formula; space group; theory; atomic volume [Å³/atom]; expt.
Cl4CuGa; I-4, tetragonal; HSE06 hybrid DFT; 28; Cl4CuGa (P-42c): volume 24.90 Å³/atom (288 K, diffraction)